DFT results

| compound | space group | system | functional | remark | result | observed |
|---|---|---|---|---|---|---|
| BiHfSrKO6 | P4_2/mmc | - | PBEsol | - | ρ 7.195 g/cm3; mean NN distance 2.230 Å; cell length a 5.824 Å; unit cell dimension c 8.303 Å | - |
| Ga4TeSeS2 | - | sheet, +1% biaxial strain in its plane | PBE0@PBE | - | calculated minimum direct band gap 2.863 eV | - |
| Cr3Si | Fm-3m | - | PBE | doubtful | cell volume per atom 11.7 Å3/atom | Cr3Si (Pm-3n): volume 11.81 Å³/atom (diffraction) |
| NbTaLi2O6 | R3 | under 1.5 GPa pressure | PBEsol | - | cell volume per atom 10.4 Å3/atom | - |
| Zn2Cd2SeTe3 | R3m | -3.6% biaxial strain in the (0001) plane | r2SCANh | - | calculated band gap 1.27 eV | - |
| Zn3CdSeTe3 | P3m1 | - | Stillinger-Weber (force field) | - | elastic stiffness constant C44 21.32 GPa; Poisson's ratio (Hill) 0.318; isotropic aggregate V_P 3.813 km/s; v_t (polycrystal) 1.968 km/s; Debye characteristic temperature from elastic data 215.8 K | - |
| Au3AsS3 | R3c | - | LDA | - | direction-averaged hole mass m_h (harmonic mean) 0.470 m_0 | - |
| VTi2WSe8 | Cmm2 | - | r2SCAN | - | calculated band gap 0.00 eV | - |
| Sn2CuAu | P3m1 | ε_biax = -2.4% in the (0001) plane | PBEsol | doubtful | strain energy per atom 13.86 meV/atom | - |
| AlInO3 | R3m | ε_biax = -1% in the (11-20) plane | AM05 | - | electron band mass 0.26 m_0 | - |
| In2NSb | R3m | - | PET-OMat-S (machine-learned potential) | - | formation energy from the elements 0.15 eV atom⁻¹ | - |
| Y2Sc3N5 | R-3m | -1.5% biaxial strain in the (0001) plane | PBE | - | cell volume per atom 12.5 Å3/atom | - |
| Sn5S2Se3 | Immm | under 0.5 GPa pressure | WC | - | cell volume per atom 25.7 Å3/atom | - |
| In2CuCo | P4/mmm | - | SevenNet-0 (machine-learned potential) | not the ground state; doubtful: it relaxed to a cell whose proportions differ from the given one's by over 8% | compression modulus 112 GPa | - |
| beta-titanium | - | - | LDA | - | cell length a 3.162 Å; ρ 5.030 g/cm3; mean NN distance 2.738 Å | a = 3.307 Å (β), density 4.4 g/cm³ (β, bcc, high-temperature phase) |
| RuTiO3 | R-3 | - | revTPSS | doubtful: it includes the strain energy of another functional's geometry | formation energy from the elements -1.86 eV atom⁻¹ | - |
| CoY6Br10 | P-1 | [100] axis strained uniaxially by -3% | PET-OMat-S (machine-learned potential) | - | strain energy per atom 3.808 meV/atom; uniaxial stress (tension positive) -1.210 GPa | - |
| Mn2Ni2Nb2O9 | P-3c1 | - | PBE+U | - | largest atomic spin magnetic moment 4.560 μB | - |
| In3PSb2 | Imm2 | - | r2SCAN+D3(BJ) | - | cell volume per atom 31.3 Å3/atom | - |
| Al2AsSb | P-4m2 | - | MACE-MPA-0 (machine-learned potential) | - | cell volume per atom 26.4 Å3/atom | - |
| SnCuAu2 | Pmm2 | - | MACE-MPA-0 (machine-learned potential) | - | min. optical phonon freq. at Γ (imag. as negative) 25.49 cm⁻¹ | - |
| MgHg2ZnO4 | Pmmm | at 4 GPa | r2SCAN | - | electronic density of states near the Fermi level (within about 0.2 eV) 0.121 states/eV per atom | - |
| Cs2NaSbCl6 | P4/mmm | P4/mmm order with 67% unlike pairs | HSEsol | - | calculated band gap 1.74 eV | - |
| CaNa2OF2 | P4/mmm | [001] axis strained uniaxially by -0.5% | PBE | - | strain energy per atom 0.157 meV/atom; uniaxial stress (tension positive) -0.676 GPa | - |